First-principles data

Calculations on Ag1 Cs1 Te1 (space group Pmma) with HSE06 hybrid DFT yield a computed direct band gap of 2.19 eV and a computed band gap in the presence of spin-orbit coupling of 2.12 eV.
Calculations on cubic BaFeO3 (space group Pm-3m) with r2SCAN+U yield an incompressibility of 149 GPa. In experiments on it, the bulk modulus is 120 GPa (powder X-ray diffraction in a diamond-anvil cell to 50 GPa).
Calculations on K7 Na1 O12 Sn8 (space group R3) with HSE06 hybrid DFT yield a computed band gap in the presence of spin-orbit coupling of 1.80 eV, a density ρ of 4.10 g/cm3 and a ΔE vs. competing phases of 20 meV/atom.
With r2SCAN+rVV10, we obtain for Mo1 Nb5 Sb4 Te10 (space group Fmm2) a cell volume per atom of 23.8 Å3/atom.
With r2SCAN meta-GGA, we obtain for HgIn32Sn8S31 (space group P1) a density ρ of 4.90 g/cm3, a ΔE vs. competing phases of 17 meV/atom and a cohesive energy of 3.33 eV atom⁻¹.
Calculations on inverse spinel magnesium aluminate (space group P4₁22) with r2SCAN meta-GGA yield a cell volume per atom of 9.3 Å3/atom. In the lab, MgAl2O4 (Fd-3m) shows a volume of 9.42 Å³/atom (diffraction).
With r2SCAN meta-GGA, we obtain for La2MgSi2 (space group P4/mbm) a density ρ of 4.67 g/cm3, a ΔE vs. competing phases of -53 meV/atom, a cohesive energy of 4.51 eV atom⁻¹ and a total density of states (TDOS) at E_F of 0.36 per eV per atom.
Calculations on orthorhombic Cu₄SnS₄ with r2SCAN meta-GGA yield a density ρ of 5.06 g/cm3, a ΔE vs. competing phases of 55 meV/atom and a cohesive energy of 3.74 eV atom⁻¹. As measured, it has a density of 4.86 g/cm³ (β, orthorhombic, from X-rays).
With r2SCAN meta-GGA, we obtain for B6 Mo1 Nb2 (space group P6/mmm) a cell volume per atom of 9.1 Å3/atom.
With r2SCAN meta-GGA, we obtain for Ni1 Pd2 Tc3 (space group P6₃/mmc) a total magnetic moment per atom of 0.00 μB per atom.
With HSE06 hybrid DFT, we obtain for CrVO4-type indium phosphate (carriers: electrons) (remark: or more) a minimum same-k energy spacing from the lowest conduction band to the next near the conduction band minimum in HSE06 of 3 eV.
Calculations on Be3 Ge1 N5 P1 (space group C2) with r2SCAN meta-GGA yield an incompressibility of 226 GPa.
Calculations on the (001) face of Cd3 Cl1 H1 S3 Se1 Zn1 (space group P2₁/m) with HSE06, as a correction to r2SCAN+rVV10 (remark: about 1.1 eV more on a face of like energy) yield an IP (HSE06, most stable facet) of 6.24 eV and an electron affinity (EA) from the HSE06 hybrid functional of 3.82 eV.
Calculations on Li1 N3 Si2 (space group Cmc2₁) with HSE06 hybrid DFT yield a computed energy gap of 6.51 eV. Experimentally, it has an optical gap of 6.4 eV (the energy of exciton creation, at an unstated temperature, by diffuse reflectance).
With r2SCAN+D4, we obtain for Au2 Bi3 La5 Sb2 (space group P3̄m1) a cell volume per atom of 31.5 Å3/atom.
With r2SCAN+rVV10, we obtain for tin monosulfide (space group P2/c) a total magnetic moment per atom of 0.00 μB per atom.
With r2SCAN meta-GGA, we obtain for the (021) surface of monoclinic Cu2SiS3 (space group Cc) (remark: may be polar) a γ_surf of 0.53 J/m².
Calculations on As8 Bi22 Pb1 Se24 Tc1 (space group P1) with r2SCAN+rVV10 yield a cell volume per atom of 29.5 Å3/atom.
Calculations on the (101̄1) face of Bi18 C1 In5 Zr30 (space group R3̄m) with r2SCAN meta-GGA yield a γ_surf of 1.13 J/m².
Calculations on the (101̄3) face of Ag1 Cd1 F18 Na3 Y4 (space group P3) with r2SCAN meta-GGA yield a γ_surf of 0.70 J/m².
Calculations on CaGa2Sb2 (space group R-3m) with r2SCAN meta-GGA yield a cell volume per atom of 27.9 Å3/atom.
Calculations on the (132) surface of Mg5IrPt5Zn (space group Imm2) with RPBE yield an energy of hydrogen adsorption with the revised Perdew–Burke–Ernzerhof (RPBE) functional of -0.79 eV, an E_ads of OH (RPBE) of -0.90 eV and a RPBE-calculated ΔE_ads(H) − ΔE_ads(OH) of 0.11 eV.
Calculations on Ge2 Si13 (space group P2₁/m) with HSE06 hybrid DFT yield a computed direct band gap of 1.26 eV, a computed band gap in the presence of spin-orbit coupling of 1.15 eV, a density ρ of 2.72 g/cm3 and a ΔE vs. competing phases of 24 meV/atom.
With the study of doping limits (r2SCAN, against HSE06's band edges), we obtain for Be1 P4 Zn1 (space group P2₁/c) a p-type Fermi-level pinning energy above the valence-band maximum of -0.29 eV and an n-type doping limit below the CBM of -0.48 eV.